Computed values

| Crystal | Symmetry | System | Method | Remark | Calculated VBM–CBM gap [eV] | lab value |
|---|---|---|---|---|---|---|
| ordered LiGeAs0.5P0.5 | Pm | - | hybrid DFT (HSE06) | - | 0.54 | - |
| lithium indium telluride (LiInTe2) | P-3m1 | P = 2 GPa | hybrid DFT (HSE06) | - | 0.73 | LiInTe2 (chalcopyrite, I-42d) at ambient pressure: band gap = 1.46 eV |
| In2SSeTe | P2_1/m | lattice parameters set to Sb2SSeTe values | HSE06+D3(BJ) | - | 0.88 | - |
| Sc2GaSi2 | P4/mbm | - | hybrid DFT (HSE06) | - | 0.00 | - |
| ordered Mg0.4Cd0.4Hg0.2Te | R3m | (0001) biaxial strain, ε = -3.6% | DFT (LDA) | - | 0.41 | - |
| AgNCS | P2_1/m | - | HSE06+D3(BJ) | - | 3.09 | AgNCS (C2/c): band gap = 3.4 eV (powder, nanostructure, diffuse reflectance) |
| ZnS | P63mc | - | r2SCAN+D3(BJ) | - | 2.71 | ZnS (zincblende, F-43m): band gap = 3.54 eV (300 K, direct) |
| GeSc2SeTe3 | R3m | - | hybrid DFT (HSE06) | doubtful | 0.24 | - |